[HISS+SOC] zinc tin arsenide (R3m, No. 160): average volume per atom = 25.0 A^3/atom [experimental value: ZnSnAs2 (I-42d): volume = 25.04 Å³/atom (diffraction)]
[HSE06+D3] AlGaO2Cl2 (Pmm2, No. 25), with the lattice vectors of AlInO2Cl2: average nearest-neighbour interatomic distance = 2.092 Å, mean distance between the gallium site and the 6 closest atoms = 2.135 Å
[HSE06] Nb2PdSi2 (Immm, No. 71): Debye temperature from elastic constants = 514.5 K
[r²SCAN] Mg2NiAu (Fm-3m, No. 225): bulk resistivity at room temperature = 6.2 μΩ cm
[PBEsol] La4SnP (P4/mmm, No. 123) (remark: without LO-TO splitting): highest-frequency Γ mode without LO–TO splitting = 239 1/cm
[HISS+SOC] NiSn2 (Pnnm, No. 58) (remark: doubtful: it relaxed to a cell whose proportions differ from the given one's by over 8%): average volume per atom = 20.1 A^3/atom
[HSE06] FeNi2S4 (C2/m, No. 12) (remark: doubtful): maximum site-projected spin moment = 3.715 μ_B
[r²SCAN] InAlPAs (Pmm2): maximum first-shell bond length around indium = 2.607 Å
[GAM] TiNbZn6 (P4/mmm): DOS within ~0.2 eV of EF = 0.592 states/eV per atom
[WC] SrZn3 (R-3m, No. 166): theoretical energy gap = 0.00 eV
[WC] TiIrCoAl (F-43m): average volume per atom = 13.3 A^3/atom
[BEEF-vdW] Ag4Cd2InGa (Cmmm, No. 65): E_form = 0.00 eV atom⁻¹
[r²SCAN+D3(BJ)] MgZnPb2Br8 (C2/m, No. 12): lowest optical phonon frequency at Γ (imaginary shown as negative) = 30.20 1/cm
[r²SCAN] CrN2 (P-6m2): a-axis length = 2.707 Å, lattice parameter c = 3.678 Å, calculated density = 5.693 g/cc, average nearest-neighbour interatomic distance = 1.548 Å
[PBEsol] Na2PbSnCl6 (R3, No. 146): lowest optical phonon frequency at Γ (imaginary shown as negative) = 52.66 1/cm, average high-frequency dielectric constant = 3.775, directionally averaged long-wavelength refractive index = 1.943, extraordinary minus ordinary refractive index = 0.000
[PBEsol+DMFT] PdSnSe2 (R-3m, No. 166): highest long-lived on-site d-electron moment in the paramagnetic (PM) phase = 0.098 μ_B, max. instantaneous d moment = 0.848 μ_B, quasiparticle mass renormalisation = 1.105
[HSEsol+SOC] Zn3Zr2TiN6 (C2/m, No. 12): average volume per atom = 10.6 A^3/atom
[BEEF-vdW] In3Ga2P3As2 (Imm2, No. 44): E_form = -0.26 eV atom⁻¹
[MACE-MPA-0+D3(BJ) (machine-learned potential)] cubic cadmium selenide (F-43m, No. 216), uniaxial strain ε = -1% along [110]: average volume per atom = 28.9 A^3/atom [experimental value: unstrained CdSe (P63mc): volume = 28.05 Å³/atom (diffraction)]
[HSE06] CSi2 (C2/m, No. 12): DOS within ~0.2 eV of EF = 0.084 states/eV per atom
[PET-OMat-S (machine-learned potential)] Sr2BeSb2 (Cmc21, No. 36) (remark: without LO-TO splitting): highest-frequency Γ mode without LO–TO splitting = 467 1/cm
[mBJ] Al2NP (Pmn21, No. 31), +2% (001) biaxial strain, out-of-plane dimension fixed: theoretical energy gap = 1.05 eV
[N12-SX] Cs4AuCl3 (Pm-3m, No. 221): CBM effective mass = 0.67 m_0
[SevenNet-0 (machine-learned potential)] Co2RuAl2 (C2/m, No. 12): max. Γ phonon freq. (computed cell) = 362.4 1/cm
[PET-OMat-S (machine-learned potential)] Rb2K2CdSb2 (R-3m, No. 166): polycrystalline shear modulus in the Voigt-Reuss-Hill approximation = 6.31 GPa, Young's modulus (Voigt–Reuss–Hill average) = 15.83 GPa, C11 = 20.68 GPa, C12 = 6.66 GPa, C13 = 4.05 GPa, C33 = 26.16 GPa
[AM05] InAl4Sb5 (Imm2), +3% biaxial strain in the (001) plane: theoretical Eg^dir = 0.686 eV
[r²SCAN] GeCdZn5Se7 (R3m, No. 160): average volume per atom = 24.6 A^3/atom
[PBEsol] LaPdNiP2 (I-4m2, No. 119): C33 = 214.5 GPa, C44 = 86.16 GPa, polarization-averaged intraband plasma energy = 4.022 eV, in-plane Drude plasma frequency = 3.770 eV, Drude ħω_p (c-axis component) = 4.483 eV, ⟨ρλ⟩ (orientational average) = 16.15 10⁻¹⁶ Ω m²
[PBEsol] Mg2HgZn2Te5 (R3m, No. 160): average volume per atom = 31.3 A^3/atom
[SCAN] Ti2CN (P-3m1, No. 164): average volume per atom = 9.8 A^3/atom
[PBEsol] AgAl5 (P-62m, No. 189): average volume per atom = 16.5 A^3/atom
[MACE-MPA-0 (machine-learned potential)] NaCd2AlS4 (I-42m, No. 121) (remark: without LO-TO splitting): highest-frequency Γ mode without LO–TO splitting = 414 1/cm